Computed values

Task: estimate the LDA result for TiRuCu$_{4}$ (#216).
Answer: volume 12 Å³/atom

Task: estimate the HSE06 result for Cd$_{3}$ZnSe$_{3}$Te (#6).
Answer: volume 29 Å³/atom

Task: estimate the PET-OMAD-S (machine-learned potential) result for LaTiSi$_{3}$ (#194).
Answer: volume 18 Å³/atom

Q: What does PBEsol give for TaMoRuPt (Pmmm)?
A: The volume is 15 Å³/atom.

Task: estimate the PBEsol result for Pd2HfGe2 (I4/mmm).
Answer: volume 16 Å³/atom

Task: estimate the PBEsol result for TlGeI$_{3}$ (#148).
Answer: volume 40 Å³/atom

Q: What does r²SCAN give for BaAu$_{2}$Ga$_{2}$ (#139)?
A: The volume is 23 Å³/atom.

Q: What does r²SCAN give for Na$_{2}$SiTeO$_{6}$ (#146)?
A: The volume is 11 Å³/atom.

Task: estimate the PBEsol result for Pb$_{4}$ZnS$_{5}$ (#79).
Answer: volume 24 Å³/atom

Task: estimate the HSE06 result for MgCuZn$_{2}$Se$_{4}$ (#121).
Answer: volume 23 Å³/atom

Task: estimate the N12 result for Cs$_{3}$AuBr$_{2}$ (#139).
Answer: volume 50 Å³/atom

Q: What does MACE-MPA-0+D3(BJ) (machine-learned potential) give for AuGaSTe (#9)?
A: The volume is 25 Å³/atom.

Task: estimate the BEEF-vdW result for Zr$_{2}$TiC (#187).
Answer: volume 17 Å³/atom

Task: estimate the rev-vdW-DF2 result for inverse spinel magnesium orthostannate (#74).
Answer: volume 12 Å³/atom

As measured, AlN (P63mc) has a volume of 10.43 Å³/atom (diffraction).
Task: estimate the LDA result for w-aluminum nitride.
Answer: volume 10 Å³/atom

Task: estimate the PBEsol result for Nb10CoRh (C2/m).
Answer: volume 17 Å³/atom

Task: estimate the r²SCAN result for Ti2CGe (R3m).
Answer: volume 13 Å³/atom

Task: estimate the PET-MAD-S 1.6 (machine-learned potential) result for Sc2Pd2HgAu (Amm2).
Answer: volume 18 Å³/atom

Q: What does r2SCAN+D3(BJ) give for AsSbOS2 (P4/nmm)?
A: The volume is 19 Å³/atom.

Task: estimate the MS0 result for HfTi$_{2}$Cr (#71).
Answer: volume 17 Å³/atom

Task: estimate the N12 result for Sr$_{2}$MgNSb (#123).
Answer: volume 23 Å³/atom

Task: estimate the r²SCAN result for BeCd$_{2}$Te$_{3}$ (#9).
Answer: volume 30 Å³/atom

Q: What does PET-OMat-S (machine-learned potential) give for La$_{2}$C$_{2}$N$_{4}$IBr (#6)?
A: The volume is 18 Å³/atom.

Task: estimate the PBEsol result for SrLi$_{2}$SiTe$_{4}$ (#121) (ε$_{biax}$ = +1.6% in the (001) plane).
Answer: volume 29 Å³/atom

Task: estimate the rVV10 result for Rb2HfI6 (R-3).
Answer: volume 42 Å³/atom

Task: estimate the vdW-DF-C09 result for Pt3TeS5 (Cm) (+3% uniaxial strain along [010]).
Answer: volume 19 Å³/atom

Q: What does HSE12s give for Mg$_{2}$Zn$_{2}$S$_{3}$Se (#156)?
A: The volume is 22 Å³/atom.

Task: estimate the rev-vdW-DF2 result for H2Ba2SOI2 (Cm).
Answer: volume 26 Å³/atom

Task: estimate the PBEsol result for Mg3ZnO4 (P-43m).
Answer: volume 12 Å³/atom

Task: estimate the PET-OMAD-S (machine-learned potential) result for YTlTeS (#12).
Answer: volume 28 Å³/atom

Task: estimate the LDA result for Ti$_{4}$AlC$_{2}$S (#187).
Answer: volume 13 Å³/atom

Q: What does MACE-MPA-0 (machine-learned potential) give for Cs2TaBiO6 (Fm-3m)?
A: The volume is 16 Å³/atom.